Calculated properties

Li4Ca3Si2N6 in P-1 | a calculation of Eu²⁺'s light (r²SCAN+U ΔSCF and a learned potential's force constants) | luminescence bandwidth of divalent europium at 300 K 237 meV
GaCsH4 in Pnma | r²SCAN | atomic volume 19.3 Å3/atom
FeLiCl3 in Amm2 | r²SCAN+rVV10 | volumetric mass density 2.85 g/cm³ | energy relative to competing phases 21 meV per atom | crystal binding energy relative to isolated atoms 3.62 eV per atom
VFe2O5 in C2/c | r²SCAN+U | largest atomic magnetic moment 3.96 μ_B | μ_0M_s 0.00 T | FM stabilisation energy against the most favourable competing order -71 meV per magnetic atom